First-principles data

La12Nb4O27Se [P1] / r2SCAN / volume: 16 Å³/atom
Bi2CZr2 [P-3m1, No. 164] / r2SCAN / volume: 23 Å³/atom
F6SnZn [R-3, No. 148] / r2SCAN / volume: 13 Å³/atom [lab value: volume = 13.55 Å³/atom (diffraction)]
F24In3Li2NaRh4 [R-3, No. 148] / r2SCAN / volume: 13 Å³/atom
AuS2Y [R-3m, No. 166] / r2SCAN+rVV10 / volume: 26 Å³/atom
C2Ti3Zn MAX phase / r2SCAN / volume: 13 Å³/atom
Ac4Be3O9 [Amm2, No. 38] / HSEsol / volume: 15 Å³/atom
Ba2H2O2Pb4S5 [R-3m, No. 166] / vdW-DF3-opt2 / volume: 23 Å³/atom
InPt2Th2 [P4/mbm, No. 127] / r2SCAN / volume: 24 Å³/atom
Ni4Pd [Immm, No. 71] / r2SCAN / volume: 12 Å³/atom
As6BiGa9Ge2 [C2, No. 5] / r2SCAN / volume: 24 Å³/atom
GdTaO4 [P21/c] / r2SCAN / volume: 13 Å³/atom [lab value: GdTaO4 (P2/c): volume = 12.61 Å³/atom (diffraction)]